Compound; Space group; System; Theory; Shear modulus (Hill average) [GPa]; Young's modulus (Hill average) [GPa]; Enthalpy relative to the rocksalt structure [meV/atom]; observed
tantalum(IV) carbide (TaC); P63/mmc; at p = 3 GPa; SevenNet-0 (machine-learned potential); 46.98; 132.8; 233.8; TaC (Fm-3m) at ambient pressure: shear modulus = 216 GPa (room-temperature experiment of Brown et al. 1966), Young's modulus = 487 GPa (nanoindentation)